First-principles data

## HfTiS2Se2, sheet
optB86b-vdW results
ionization energy: 5.73 eV

## Si-III
DFT (PBE) results
V/N: 18.5 Å³ per atom
lab value: volume 18.26 Å³/atom (diffraction)

## hexagonal HfWN2 in P-6m2, no. 187
optB88-vdW results
DOS within ~0.2 eV of EF: 0.259 states/eV per atom
average band velocity magnitude at EF: 2.745 10⁵ m/s

## orthorhombic ordered LiCl0.75Br0.25 in Cmmm, no. 65
vdW-DF2 results
computed lowest direct bandgap: 5.348 eV

## triclinic ordered PtS0.5Se1.5 in P-1, no. 2
SevenNet-0 (machine-learned potential) results
remark: doubtful: it includes the strain energy of another functional's geometry
formation energy from the elements: -0.34 eV atom⁻¹

## orthorhombic Pb3ZrTi2O9 in Cmmm, no. 65
DFT (PBEsol) results
CBM effective mass: 0.69 m_e

## cubic Cs2HgTiF6 in Fm-3m, no. 225, under 3 GPa
PET-OMat-S (machine-learned potential) results
V/N: 20.8 Å³ per atom

## trigonal Pb2Bi2Se5 in P-3m1, no. 164
GW (G0W0@PBE) results
computed lowest direct bandgap: 0.597 eV

## orthorhombic W2CoPt in Pmm2, no. 25, under 4 GPa
DFT (LDA) results
V/N: 13.6 Å³ per atom

## rhombohedral Pd5PbSn in R3m, no. 160
DFT (LDA) results
DOS within ~0.2 eV of EF: 0.565 states/eV per atom

## orthorhombic Sn2CGe in Pmn21, no. 31
DFT (PBEsol) results
V/N: 21.4 Å³ per atom

## Co7Ge2Si2 in P3m1, +1% biaxial strain in the (10-10) plane
DFT (LDA) results
DOS within ~0.4 eV of EF: 1.084 states/eV per atom
spin polarization ratio near the Fermi energy: -11.32 %
maximum site-projected spin moment: 0.467 Bohr magnetons
energy relative to the unstrained structure: 2.085 meV per atom
half-trace of the in-plane stress tensor (compression negative): 3.038 GPa

## trigonal PdInSn2 in P-3m1, no. 164, (10-10) in-plane biaxial strain of +1.2%
DFT (PBEsol) results
V/N: 23.7 Å³ per atom

## MgSn2SSe2 in P-3m1
r²SCANh results
computed lowest direct bandgap: 0.596 eV

## monoclinic Au3Ag5 in Pm, no. 6, uniaxial strain ∥ [100]: +1%
DFT (PBEsol) results
V/N: 16.8 Å³ per atom

## B2 MgAg in Pm-3m, no. 221, under 6 GPa
DFT (PBEsol) results
DOS within ~0.2 eV of EF: 0.261 states/eV per atom
average band velocity magnitude at EF: 13.44 10⁵ m/s
melting temperature Tm: 1438 K
lab value: MgAg (Pm-3m) at ambient pressure: melting point 1094 K

## nitratine (NaNO3)
DFT (PBEsol) results
CBM effective mass: 2.47 m_e

## orthorhombic K2Hf2O5 in Pnna, no. 52
DFT (PBEsol) results
V/N: 14.8 Å³ per atom

## tetragonal CaPbTi2O6 in P4/mmm, no. 123
DFT (PBE) results
V/N: 12.1 Å³ per atom

## trigonal CdHgZn2S4 in P3m1, no. 156
PET-OMAD-S (machine-learned potential) results
incompressibility: 66 GPa

## orthorhombic HgInGaTe4 in Aem2, no. 39
DFT (PBEsol) results
V/N: 32.5 Å³ per atom

## monoclinic WMoS2Se2 in Pm, no. 6, (001) in-plane biaxial strain of -1.5%
GFN1-xTB (tight binding) results
remark: doubtful: it relaxed to a cell whose proportions differ from the given one's by over 8%
computed lowest direct bandgap: 1.582 eV
lab value: WMoS2Se2 (alloy, P63/mmc): optical gap 1.74 eV (nanostructure, UV-Vis absorbance)

## monoclinic ordered Mg0.125Zn0.875Te in Pm, no. 6, uniaxial strain ∥ [100]: +0.8%
DFT (PBEsol) results
CBM effective mass: 0.10 m_e

## rhombohedral BiRu2AsO6 in R3, no. 146
MACE-MPA-0 (machine-learned potential) results
remark: doubtful: it relaxed to a cell whose proportions differ from the given one's by over 8%
elastic stiffness c44: 37.38 GPa
ν (Hill average): 0.362
vL (polycrystal): 4.086 km s⁻¹
speed of sound (shear waves, polycrystal): 1.902 km s⁻¹
θD from elastic constants: 272.7 K

## tetragonal MoGeSi in P4/mmm, no. 123, (001) in-plane biaxial strain of +1.5%
DFT (PBEsol) results
V/N: 14.4 Å³ per atom

## rhombohedral ordered TiS1.5Te0.5 in R-3m, no. 166
SevenNet-l3i5 (machine-learned potential) results
lowest zone-center optical phonon frequency (negative if imaginary): 56.71 cm^-1

## trigonal Ti3Ta2NbC6 in P3m1, no. 156, under biaxial strain of +2.4% in the (0001) plane, other dimensions fixed
DFT (PBEsol) results
DOS within ~0.4 eV of EF: 0.304 states/eV per atom
energy relative to the unstrained structure: 25.84 meV per atom
half-trace of the in-plane stress tensor (compression negative): 15.62 GPa

## orthorhombic Sr2PdO3 in Immm, no. 71, ε = +2% along [001], all other strain components zero
PET-OMat-S+D3(BJ) (machine-learned potential) results
lowest zone-center optical phonon frequency (negative if imaginary): -146.5 cm^-1

## Al3PAs2 in Cm
DFT (r2SCAN) results
remark: doubtful: it includes the strain energy of another functional's geometry
energy relative to the ordered Imm2 structure: 1.674 meV per atom

## Hf2NbMo2C5 in I4/mmm
PET-MAD-S 1.6 (machine-learned potential) results
formation energy from the elements: -0.54 eV atom⁻¹

## tetragonal SrGaNO2 in P4/mmm, no. 123, using the SrFeNO2 cell parameters
AM05 results
DOS within ~0.2 eV of EF: 0.853 states/eV per atom

## monoclinic HfPdSe4 in P2/m, no. 10
vdW-DF results
V/N: 26.5 Å³ per atom